First-principles data

According to BEEF-vdW, In2Te3 [P3m1] has an average volume per atom of 39.8 Å3/atom. Experimentally, In2Te3 (F-43m) has a volume of 35.18 Å³/atom (diffraction). According to r²SCAN, ZrCoPtAl [F-43m, No. 216] (fixed TiCoPtAl cell) has a density of electronic states g(E) within roughly 0.2 eV on either side of the Fermi level of 0.188 states/eV per atom, an average Fermi velocity of 4.061 10⁵ m/s, a spin polarisation of the electronic states near the Fermi level of 60.75 % and a highest spin moment of any atom of 1.652 μ_B. At the DD-RSH-CAM level, Mg3SnSi2O8 [C2/m] (-2% biaxial strain in the (100) plane) shows a computed band gap of 4.27 eV. According to GGA-PBEsol, Pb4GeSe3Te2 [R-3m, No. 166] (fixed Pb4SnSe3Te2 cell) (remark: doubtful: the gap is so narrow that the bands may be inverted) has a harmonic mean of the directional hole effective masses of 0.099 m_0. At the PET-OMat-S (machine-learned potential) level, scheelite-type CaMoO4 [I41/a] shows an average volume per atom of 13.4 Å3/atom. Experimentally, it has a volume of 12.98 Å³/atom (diffraction). At the r²SCAN level, LaZrNbO6 [P-31c, No. 163] shows a bulk modulus K of 140 GPa. According to MACE-MPA-0 (machine-learned potential), MgCd2Sc6Pb3 [C2/m, No. 12] has a VRH shear modulus G of 28.79 GPa, a Hill-averaged Young's modulus of 73.97 GPa, a Poisson's ratio (Voigt–Reuss–Hill average) of 0.285, a longitudinal wave velocity of the polycrystalline aggregate of 3.742 km s⁻¹, a vt (polycrystal) of 2.052 km s⁻¹ and a Debye temperature from elastic wave velocities of 239.2 K. According to SG4, MgBe3SeTe3 [R3m] has a harmonic mean of the directional hole effective masses of 0.357 m_0. According to MACE-MPA-0 (machine-learned potential), La3YIn4 [P4/mmm] (+3% uniaxial strain along [100]) has an average volume per atom of 30.0 Å3/atom. At the r²SCAN level, Cd2SnMg2Se5 [I4mm, No. 107] shows a formation energy of -0.89 eV per atom. At the MS-B86bl level, ScPdNiGa [F-43m, No. 216] shows an average volume per atom of 14.9 Å3/atom. According to r²SCAN, PbHg2ZnSe4 [Pm, No. 6] has a formation energy of -0.41 eV per atom. According to HSE06, PbWO4 [I41/amd, No. 141] has an elastic stiffness c33 of 134.4 GPa, an elastic stiffness c44 of 15.67 GPa, a Poisson's ratio (Voigt–Reuss–Hill average) of 0.376, a longitudinal wave velocity of the polycrystalline aggregate of 3.540 km s⁻¹, a vt (polycrystal) of 1.579 km s⁻¹ and a Debye temperature from elastic wave velocities of 204.1 K. According to SevenNet-0 (machine-learned potential), K2CaTa2O7 [I4/mmm, No. 139] has an average volume per atom of 14.6 Å3/atom. At the GGA-PBEsol level, Nb3Hf2Ta3C8 [P2/m] shows an average distance from the Nb site to its 6 nearest neighbors of 2.232 Å. According to r²SCAN, ZnMg3S4 [P-43m] has a bulk modulus K of 29 GPa.